Calculated properties

Ca2RuO4 (Cmce), -0.75% uniaxial strain along [010] by PBEsol → volume per atom 12.2 Å³/atom [lab value: unstrained Ca2RuO4 (Pbca): volume 12.69 Å³/atom (diffraction)]
beta-caesium chloride by PW91 → average electron effective mass 0.41 m_e
tetragonal Al5Cu2Rh5Ti2 (P4mm) by rev-vdW-DF2 → net spin moment 0.01 Bohr magnetons per atom
trigonal copper aluminum dioxide (CuAlO2) (P3m1) by AM05 → mean carrier speed at the Fermi energy 1.129 10⁵ m/s
cubic calcium disilicide (CaSi2) (Fm-3m) by TPSS (remark: doubtful: it includes the strain energy of another functional's geometry) → energy per atom referenced to the R-3m structure 872.1 meV/atom
orthorhombic PtK2SeS (Pmmm), -2.4% biaxial strain in the (001) plane by LDA → unit-cell edge length a 3.564 Å, cell parameter along the b axis 6.844 Å, cell length c 9.485 Å, calculated density 5.517 g cm⁻³, avg. NN distance rNN 2.701 Å, shortest Pt nearest-neighbour distance 2.344 Å
natroxalate (NaCO2), -1% uniaxial strain along [010] by GLLB-SC (remark: doubtful: the differences between the cells may be largely numerical noise or rounding) → harmonic average of the effective mass of holes over crystal directions 3.506 m_e
rhombohedral In2PAs (R3m), +1.2% biaxial strain in the (0001) plane by PBE → unit-cell edge length a 4.345 Å, cell length c 20.91 Å, calculated density 4.889 g cm⁻³, avg. NN distance rNN 2.619 Å, shortest In nearest-neighbour distance 2.587 Å, distance from indium to the furthest atom in its first coordination sphere 2.677 Å
cubic Ga3Er (Pm-3m), at 10 GPa by PBEsol → calculated Eg 0.00 eV
monoclinic Ga5P2As2Sb (Cm), on the lattice of In5P2As2Sb by LDA → avg. NN distance rNN 2.560 Å, mean distance d_avg of the 4 nearest atoms from the Ga site 2.618 Å
trigonal NbMoHfS6 (P3m1) by PBE+D3(BJ) → density of states within about 0.2 eV of the Fermi energy 0.394 states/eV per atom
rhombohedral AlGa3O6 (R3), -1.5% biaxial strain in the (0001) plane by GFN1-xTB (tight binding) → volume per atom 10.1 Å³/atom